Computed values

Calculations on cubic MnAl (No. 221) ((110)-plane biaxial strain: +0.5%) with HSE06 hybrid DFT yield a magnetic moment of 1.79 μB/atom.
With DFT (PBEsol), we obtain for rhombohedral Ba3NiO4 (No. 167) a magnetic moment of 0.25 μB/atom.
Calculations on trigonal VSn3Se8 (No. 164) ((0001)-plane biaxial strain: -2.25%) with r2SCAN+D3(BJ) yield a magnetic moment of 0.09 μB/atom.
With r2SCAN meta-GGA, we obtain for μ-Nb6Co7 (No. 166) (under 15 GPa) a magnetic moment of 0.26 μB/atom.
With AM05, we obtain for MnPt2Sn (Fm-3m) a magnetic moment of 1.04 μB/atom.
In the lab, MnCo2Al (Fm-3m) shows a saturation moment per atom of 0.99 μB (polycrystal, 5 K, SQUID magnetometry). Calculations on full-Heusler MnCo2Al with DFT (PBEsol) yield a magnetic moment of 1.00 μB/atom.
Calculations on monoclinic MoPO5 (No. 15) (under 4 GPa) with DFT (PBEsol) yield a magnetic moment of 0.14 μB/atom.
Calculations on cubic Sr2CoWO6 (No. 225) ((001)-plane biaxial strain: +1.6%) with DFT (PBEsol) yield a magnetic moment of 0.30 μB/atom.
When YCo (amorphous) is measured, the saturation moment per atom is 0.3 μB (film, 4.2 K). Calculations on hexagonal YCo (No. 194) with DFT (PBEsol) yield a magnetic moment of 0.27 μB/atom.
Calculations on tetragonal Cu2Co8In5Ga (No. 139) with DFT (PBEsol) yield a magnetic moment of 0.15 μB/atom.
With LAK, we obtain for K2MnS2 (Ibam) (-0.75% uniaxial strain along [100]) a magnetic moment of 1.00 μB/atom.
Calculations on monoclinic V4S2Te3Se3 (No. 6) with rVV10 yield a magnetic moment of 0.28 μB/atom.